Computed values

With DFT-HSE06, we obtain for GeAs4STe6 (space group P-3m1) a theoretical bandgap energy of 0.5 eV.

With PET-OMAD-S (machine-learned potential), we obtain for Ca₄ZnCu₅Ga₂ (space group Amm2) a formation enthalpy of -0.2 eV per atom.

Calculations on FeMnNi₃ (space group Imm2) with HSE03 yield a net magnetic moment μ of 1.8 μB/atom.

With DFT-HSE06, we obtain for Co₄SiGe (space group Pmc2₁) (remark: doubtful: the cell isn't fully relaxed) a density of states N(E) averaged over approximately EF ± 0.4 eV of 0.251 states/eV per atom, a degree of spin polarisation around EF of -15.60 % and a largest atomic spin magnetic moment of 1.816 μB.

With DFT-HSE06, we obtain for AgTlMnTe₂ (space group F222) (at 1 GPa) a theoretical bandgap energy of 1.5 eV.

With DFT-PBEsol, we obtain for VCu₇ (space group Fm3̄m) a formation enthalpy of 0.2 eV per atom.

Calculations on Pt₅AuP (space group P4/mmm) with PET-OMat-S (machine-learned potential) yield a mean atomic volume of 16 Å3/atom.

Calculations on Au₈Ge (space group I4/mmm) with PET-MAD-S 1.6 (machine-learned potential) yield a modulus of rigidity (Hill average) of 13.31 GPa, an E_Hill of 38.45 GPa, an elastic constant C11 of 130.9 GPa, an elastic constant C12 of 103.3 GPa, an elastic constant C13 of 107.0 GPa and an elastic constant C33 of 132.1 GPa.

Calculations on Ba2BiSb3Se8 (space group Cm) with r2SCAN+D3(BJ) yield a formation enthalpy of -0.9 eV per atom.

Calculations on Fr2PtF5 (space group P4/mmm) with DFT-PBEsol yield an index of refraction at 193 nm of 2.673 and an imaginary refractive index (193 nm) of 0.611.

With r2SCAN+rVV10, we obtain for Sr₂FeNbO₆ (space group C2/m) (+2.4% uniaxial strain along [010]) (remark: not the ground state) a largest atomic spin magnetic moment of 4.053 μB, an energy difference ΔE with respect to the unstrained lattice of 5.307 meV/atom and a stress along the uniaxial loading direction (positive for tension) of 5.649 GPa.

Calculations on MgTe (space group R3̄m) with PET-OMAD-S+D3(BJ) (machine-learned potential) yield a mean atomic volume of 30 Å3/atom. In experiments on MgTe (P63mc), the volume is 32.42 Å³/atom (diffraction).